DFT results

crystal  symmetry  measured  theory  remark  enthalpy of formation [eV/atom]
Pb4GeSn3  Cm  -  vdW-DF2  -  0.1
BaSrO2  P4/mmm  -  r²SCAN+D3(BJ)-ATM  -  -2.9
Cu2HgIn2S5  Cm  -  r²SCAN  -  -0.6
Pt2CuIn  I4/mmm  -  OFR2  doubtful: it includes the strain energy of another functional's geometry  -0.4
Ca2Pt3Ag  R-3m  -  optB86b-vdW  -  -0.8
TiAl3-type VPt3  -  formation enthalpy = -110 kJ/mol (direct synthesis calorimetry at 1473 K)  SCAN+rVV10  -  -0.6
Zn5STe4  Imm2  -  MS2  doubtful: it includes the strain energy of another functional's geometry  -0.5
CdIrNiPb  F-43m  -  SevenNet-0 (machine-learned potential)  -  0.2